Computed values

Within MEAM (force field), L10 FeNi (P4/mmm) is found to have a volume of 12 Å³/atom. Experimentally, it has a volume of 11.49 Å³/atom (diffraction).